CsEr6CI12 (R-3): calculated and measured properties

Volume: experiment: 36.84 Å³/atom (diffraction) | calculated: r2SCAN 36.98 Å³/atom; HSE06 37.43 Å³/atom; r²SCAN+rVV10 35.43 Å³/atom